formula; symmetry; system; observed; method; remark; result
Mo2RuNi; Pmmm; -; -; HSE; doubtful: it includes the strain energy of another functional's geometry; formation energy 0.10 eV per atom
Pd3Ga2; I4/mmm; -; -; SCAN+rVV10; -; formation energy -0.59 eV per atom
zinc-blende boron monophosphide; -; shear strain of +3% between the [001] and [110] directions; BP (F-43m): smallest direct gap 4.25 eV (film, photo- and electroreflectance); RS-DDH; -; computed smallest direct gap 3.757 eV
intermetallic Ba2MgCu; R3m; -; -; TPSS; -; "density of states within about 0.2 eV of the Fermi level 0.890 states/eV per atom; mean Fermi velocity 3.499 10⁵ m/s"
lithium indium ditelluride (LiInTe2); P-3m1; uniaxial strain ∥ [11-20]: +0.75%; -; MS1; -; "energy relative to the unstrained cell 0.161 meV/atom; uniaxial stress, positive in tension 0.349 GPa"
intermetallic Pt5Ag3; Cmmm; -; -; AM05; doubtful: it includes the strain energy of another functional's geometry; formation energy 0.06 eV per atom
YScAlN3; P3m1; +2% uniaxial strain along [0001]; -; LDA; doubtful: the gap is so narrow that the bands may be inverted; hole mass (harmonic mean over directions) 0.437 m_e
GaAlPN; P3m1; -; -; vdW-DF3-opt2; -; formation energy -0.44 eV per atom